Computed values

Crystal  Space group  System  Functional  Volume per atom [Å³ per atom]  experiment
PdZrSi  Pnma  -  PET-MAD-S 1.6 (machine-learned potential)  16.4  -
PtCoBa2N  P4/mmm  external pressure of 2 GPa  HISS  22.7  -
IrSi (iridium monosilicide)  P21/c  (001)-plane biaxial strain: +1.2%  PBEsol  13.7  unstrained IrSi (Pnma): volume = 13.99 Å³/atom (diffraction)
PbHfSc  P4/nmm  -  PBEsol  23.3  -
TaGaSrO5  C2/c  uniaxially strained by -0.75% along [010]  HSE06  13.7  -
hexagonal tripotassium bismuthide  P63/mmc  external pressure of 2 GPa  LDA  36.7  K3Bi (P63/mmc) at ambient pressure: volume = 45.17 Å³/atom (diffraction)
CuRbSe  P63/mmc  -  r2SCAN  26.1  -
Cu6Hf2C  Fm-3m  -  PBEsol  12.9  -
AuV  P4/mmm  -  r2SCAN  15.2  -
IrBaO2  Cmcm  (010)-plane biaxial strain: +2%  PBEsol  17.3  -
MgAl2O4 (magnesium aluminium oxide)  R3m  uniaxially strained by -1.2% along [11-20]  PET-OMat-S (machine-learned potential)  9.7  unstrained MgAl2O4 (Fd-3m): volume = 9.87 Å³/atom (diffraction)
Al4N3P  Cm  -  PET-OMat-S (machine-learned potential)  12.8  -